Simulation summary

| Compound | Space group | Case | Theory | Remark | Atomic volume [Å^3/atom] | measured |
|---|---|---|---|---|---|---|
| AgPd$_2$Fe | P4/mmm, #123 | - | r²SCAN+rVV10 | doubtful: it relaxed to a cell whose proportions differ from the given one's by over 8% | 14.9 | - |
| V$_2$WTaC$_4$ | C2/m, #12 | - | HSE06 hybrid DFT | - | 9.7 | - |
| NiV2O6 | Cmmm | - | DFT (PBEsol) | doubtful | 9.4 | NiV2O6 (P-1): volume = 10.88 Å³/atom (diffraction) |
| Mg2CdHg2Te5 | C2 | - | HSE06 hybrid DFT | - | 34.7 | - |
| ZrHf$_3$S$_6$Se$_2$ | C2/m, #12 | - | r²SCAN+rVV10 | - | 23.2 | - |
| Nb$_2$CSb MAX phase | - | - | r2SCAN meta-GGA | - | 16.0 | - |
| AlY$_4$Sb$_5$ | I4/m, #87 | - | r2SCAN meta-GGA | - | 29.0 | - |
| Cu$_2$PdFe | I$\bar{4}$m2, #119 | - | MACE-MPA-0 (machine-learned potential) | - | 13.0 | - |
| Pb$_2$LiKS$_3$ | Cm, #8 | - | HSE06 hybrid DFT | - | 32.0 | - |
| Au$_2$Ni | Cmmm, #65 | - | PET-OMat-S (machine-learned potential) | - | 15.6 | - |
| CsCl-type SrS | - | - | AM05 | - | 23.7 | SrS (Fm-3m): volume = 27.14 Å³/atom (diffraction) |
| PtRuW$_2$ | P4/mmm, #123 | - | PET-OMat-S (machine-learned potential) | - | 15.2 | - |
| NbInP$_2$O$_8$ | C2/m, #12 | - | r2SCAN meta-GGA | - | 15.6 | - |
| Ba2PtCu | R3m | -1.5% biaxial strain in the (0001) plane | DFT (PBEsol) | - | 34.5 | - |
| Li$_4$SiGeS$_6$ | Cm, #8 | under biaxial strain of -1.5% in the (001) plane | vdW-DF-cx | - | 19.7 | - |
| Pd$_{11}$Sc$_9$ | I4/m, #87 | at a pressure of 4 GPa | r2SCAN meta-GGA | - | 17.0 | - |
| Sn$_2$FeLa | Cmcm, #63 | - | DFT (PBEsol) | - | 23.4 | - |
| HgZnSeTe | P3m1, #156 | - | r2SCAN meta-GGA | - | 28.9 | - |
| PtSn$_3$S$_7$Te | R3m, #160 | - | MACE-MPA-0 (machine-learned potential) | - | 24.8 | - |
| RbNiO6I | P312 | at 1.5 GPa | HSE06 hybrid DFT | - | 14.8 | - |
| Sn$_3$MgO$_4$ | I4mm, #107 | - | r²SCAN+D3(BJ) | - | 17.0 | - |
| Ga$_3$AlPt$_4$Mg$_2$ | Fmm2, #42 | - | DFT (PBEsol) | - | 16.6 | - |
| Ra$_2$SH$_2$ | I4/mmm, #139 | - | LAK | - | 26.0 | - |
| Ti4N3 | I4/mmm | - | GFN1-xTB (tight binding) | - | 10.5 | - |
| BeCd$_7$SeTe$_7$ | R3m, #160 | - | SevenNet-0 (machine-learned potential) | - | 33.6 | - |
| Bi$_2$Pb$_2$S$_5$ | P$\bar{3}$m1, #164 | P$\bar{3}$m1 configuration, 0% heteroatomic pairs | rev-vdW-DF2 | - | 25.7 | - |
| InCd$_2$NaS$_4$ | I$\bar{4}$2m, #121 | - | PET-MAD-S 1.6+D3(BJ) (machine-learned potential) | - | 25.5 | - |
| In$_2$NiYb | Cmcm, #63 | - | r2SCAN meta-GGA | - | 20.7 | volume = 21.08 Å³/atom (diffraction) |
| Ge4Sn3Se2Te5 | R3m | - | DFT (PBEsol) | - | 26.8 | - |
| C$_{10}$H$_4$As$_2$S$_2$ | P2$_1$/c, #14 | - | r²SCAN+D4 | - | 15.1 | - |
| TaHfNb$_2$C$_2$N$_2$ | C2/m, #12 | - | DFT (PBEsol) | - | 11.0 | - |
| Ge$_3$Si | P2$_1$/m, #11 | under biaxial strain of +1% in the (001) plane | r2SCAN meta-GGA | - | 22.4 | - |